InYPb<sub>2</sub>Se<sub>5</sub> (space group Cmc2<sub>1</sub>, #36)
functional: DFT-LDA
average electron effective mass: 0.25 m_e

GeBi<sub>2</sub>Se<sub>2</sub>Te<sub>2</sub> (space group Imm2, #44)
functional: DFT-LDA
volume per atom: 29 A^3/atom

Fe4Co3Ni (space group I4/mmm), -1.2% biaxial strain in the (100) plane
functional: GGA-PBE
unit cell dimension c: 11.20 angstrom
density: 8.384 g/cc
average distance from each atom to its closest neighbor: 2.432 angstrom
minimum first-shell distance around Co: 2.426 angstrom
maximum first-shell bond length around cobalt: 2.475 angstrom
strain along the (100) plane normal: 0.887 %

Na2CoGeO4 (space group Pmn21), no spin
functional: GGA-PBEsol
total energy with respect to the ferromagnetically initialised solution: 1339 meV per Co atom

ordered InSe<sub>0.5</sub>S<sub>0.5</sub> (space group Pm, #6), -3% uniaxial strain parallel to [100]
functional: PBE+D3(BJ)
wavenumber of the lowest-lying optical phonon at the Brillouin zone centre (negative if imaginary): 39.22 1/cm

Pb<sub>2</sub>Cs<sub>2</sub>Cl<sub>3</sub>Br<sub>3</sub> (space group P-4m2, #115)
functional: PET-MAD-S 1.6 (machine-learned potential)
remark: without LO-TO splitting
maximum zone-center phonon frequency (no LO-TO splitting): 217 1/cm

Zn<sub>6</sub>MgO<sub>7</sub> (space group C2/m, #12)
functional: GGA-PBE
average electron effective mass: 0.21 m_e

La2FeAlO6 (space group Fm-3m)
functional: r²SCAN
heat of formation: -3.2 eV/atom

Cu<sub>3</sub>Fe (space group P4/mmm, #123), under biaxial strain of +1.2% in the (001) plane
functional: EAM (force field)
remark: doubtful
elastic strain energy: 0.770 meV/atom
avg. in-plane stress (+ = tension): 0.799 GPa

kappa-Al<sub>2</sub>O<sub>3</sub>, +2% biaxial strain in (001), no Poisson relaxation
functional: r2SCAN+D3(BJ)-ATM
orientationally averaged effective hole mass (harmonic average): 1.616 m_e
elastic strain energy: 12.07 meV/atom
avg. in-plane stress (+ = tension): 10.40 GPa

Cd2SSe (space group P3m1)
functional: revTPSS
volume per atom: 27 A^3/atom

ordered Hf<sub>0.5</sub>Ti<sub>0.5</sub>N (space group P3m1, #156), -1% uniaxial strain parallel to [1-100]
functional: GGA-PBEsol
computed E<sub>gap</sub>: 0.0 eV

B2 ScRu (space group Pm-3m), +1% biaxial strain in the (111) plane
functional: GGA-PBE
volume per atom: 17 A^3/atom
experiment: unstrained ScRu (Pm-3m): volume = 16.43 Å³/atom (diffraction)

In<sub>2</sub>BAlAs<sub>4</sub> (space group P3m1, #156)
functional: PET-OMat-S (machine-learned potential)
heat of formation: 0.0 eV/atom

AlB3As4 (space group P-43m)
functional: DFT-LDA
volume per atom: 16 A^3/atom

BN (space group Fmm2, #42)
functional: DFT-LDA
volume per atom: 9 A^3/atom
experiment: BN (F-43m): volume = 5.91 Å³/atom (diffraction)